Simulation summary

## K2CuTlF6 [Fm-3m, #225]
r²SCAN results
net magnetization: 0.04 μ_B/atom

## Ba3MnSb2O6 [P-3m1]
LDA results
net magnetization: 0.37 μ_B/atom

## TaNbCo4 [P-3m1]
rMGGAC results
net magnetization: 1.33 μ_B/atom

## Co2Al3 [I4/mmm]
PBEsol results
net magnetization: 0.20 μ_B/atom

## LiSmCu2P2 [P-3m1, #164]
PBEsol results
net magnetization: 0.88 μ_B/atom

## CoPd4Zn [P4/mmm, #123], under an applied pressure of 12 GPa
r²SCAN results
remark: doubtful: the cells may be in different spin or electronic states, so their differences needn't come from the stated change
net magnetization: 0.46 μ_B/atom

## Co2GaGe [Fm-3m, #225], uniaxially strained by +0.75% along [111]
PBEsol results
net magnetization: 0.29 μ_B/atom

## CsOsBr6 [R-3m, #166], under an applied pressure of 1 GPa
PBEsol results
net magnetization: 0.37 μ_B/atom

## PtNi7 [P-6m2, #187], uniaxially strained by +0.5% along [11-20]
r²SCAN results
net magnetization: 0.67 μ_B/atom

## NiOBr [Pmmn, #59], in the TiOBr lattice
HSE06 results
net magnetization: 0.33 μ_B/atom

## La2Ni3MnGe4 [P-4m2, #115]
r²SCAN results
net magnetization: 0.36 μ_B/atom

## Fe3CoMn2 [C2/m, #12], ε_biax = +1.6% in the (001) plane
HSEsol results
net magnetization: 2.91 μ_B/atom

## CrGaF6 [R-3, #148]
r²SCAN results
net magnetization: 0.38 μ_B/atom

## UCo2P2 [P4/nmm, #129]
HSE06 results
net magnetization: 0.57 μ_B/atom

## PdFeO2 [R-3m], on the lattice of PdCoO2
PBEsol results
net magnetization: 0.26 μ_B/atom

## Ti5Mo4Co [P4/mmm]
r²SCAN results
net magnetization: 0.01 μ_B/atom

## TiWCo9Cu [R3m, #160], uniaxially strained by +1.5% along [1-100]
r²SCAN results
remark: doubtful
net magnetization: 0.86 μ_B/atom

## UPSe [P4/nmm]
HSE06 results
net magnetization: 0.87 μ_B/atom
measured: UPSe (I4/mmm): saturation moment per atom 0.3433 μB (5 K, spontaneous moment from easy-axis magnetisation)

## MnFe4Pt3Pd4 [Pmmm], +1.5% shear strain between [100] and [010]
r²SCAN results
remark: not the ground state
net magnetization: 1.61 μ_B/atom

## full-Heusler MnCo2Sn, ε_biax = +1.5% in the (111) plane
HSE06 results
net magnetization: 1.57 μ_B/atom
measured: unstrained MnCo2Sn (Fm-3m): saturation moment per atom 1.24 μB (low temperature compared to Tc, SQUID magnetometry)

## FeCu3C6N6 [P-31m, #162], ε_biax = -1.5% in the (11-20) plane
r²SCAN results
net magnetization: 0.06 μ_B/atom

## CrCo4Ga3 [P4/mmm, #123], under an applied pressure of 8 GPa
HSE06 results
net magnetization: 0.66 μ_B/atom
measured: CoCr0.25Ga0.75 (alloy) at ambient pressure: saturation moment per atom 0.35 μB (0 K, quenched, bulk magnetic measurements)

## HfTiCoIn [P4mm, #99]
LDA results
net magnetization: 0.00 μ_B/atom

## BaLuCuFeO5 [P4mm, #99]
sX-LDA results
remark: not the ground state; doubtful: the run may have ended in a false, metastable or unconverged electronic or spin state
net magnetization: 0.56 μ_B/atom

## Fe6BSi2 [P-62m, #189]
r²SCAN results
net magnetization: 1.49 μ_B/atom

## U2NiZnSn2 [P-6m2, #187], biaxially strained by +3% in the (0001) plane, cell otherwise fixed
PBEsol+SOC results
net magnetization: 0.78 μ_B/atom

## titanium tritelluride [P4/mmm, #123], ε_biax = -2% in the (110) plane
vdW-DF2 results
net magnetization: 0.53 μ_B/atom

## CuC4N6 [P42/mnm, #136], in the MnC4N6 lattice
PBEsol results
net magnetization: 0.09 μ_B/atom

## RaMnSeO6 [P312, #149], under an applied pressure of 6 GPa
PBEsol results
net magnetization: 0.33 μ_B/atom

## Hf4MnFe3 [P4/mmm, #123], under an applied pressure of 8 GPa
r²SCAN results
net magnetization: 0.03 μ_B/atom

## manganese fluorotitanate [Fm-3m, #225], biaxially strained by -1.5% in the (111) plane, cell otherwise fixed
PBEsol results
net magnetization: 0.62 μ_B/atom

## GdCuF6 [R-3m, #166], in the LaCuF6 lattice
r2SCAN0 results
net magnetization: 1.12 μ_B/atom